1. YScGaN3 (space group Imm2), on the lattice of YScInN3: PBEsol mean NN distance 2.225 angstrom, average Ga-site bond length (6 nearest neighbors) 2.325 angstrom
2. TiSiC2 (space group P3m1): PBE0 calculated direct band gap 2.337 eV
3. GaSc2N3 (space group P-3m1): MACE-MPA-0 (machine-learned potential) formation energy -1.32 eV/atom
4. TiSnS4, sheet: LDA work function φ 6.45 eV
5. A15 Nb3Pt, +3% biaxial strain in the (111) plane: r2SCAN volume per atom 17.7 Å³ per atom [experimental value: unstrained Nb3Pt (Pm-3n): volume = 17.13 Å³/atom (diffraction)]
6. Y3InGaN5 (space group R3m): LDA volume per atom 12.6 Å³ per atom
7. Rb2NaBiCl6 (space group P4/mmm), +2% biaxial strain in the (001) plane: WC calculated band-gap energy 1.51 eV
8. Pd (space group Im-3m): GFN1-xTB (tight binding) volume per atom 15.8 Å³ per atom [experimental value: Pd (Fm-3m): volume = 14.71 Å³/atom (diffraction)]
9. RbBr (space group Pm-3m), +6.75% shear strain between [001] and [110]: LDA (remark: without LO-TO splitting) highest optical phonon frequency at Γ 110 cm^-1 [experimental value: RbBr (Fm-3m): highest zone-centre phonon = 88 cm⁻¹ (film, far-infrared transmission)]
10. CoFe (space group Cmmm), +0.5% uniaxial strain along [001]: SCAN total magnetic moment per atom 2.33 μB per atom [experimental value: unstrained CoFe (ordered CsCl type, Pm-3m): saturation moment per atom = 2.5 μB (298 K, atomically ordered, approximate value)]
11. TaVN2 (space group P-6), +1.5% uniaxial strain along [0001], other dimensions held: SevenNet-0 (machine-learned potential) energy relative to the unstrained structure 3.852 meV atom⁻¹, σ_uniaxial (tensile > 0) 7.483 GPa
12. In5GaAs6 (space group P31m): rev-vdW-DF2 volume per atom 28.1 Å³ per atom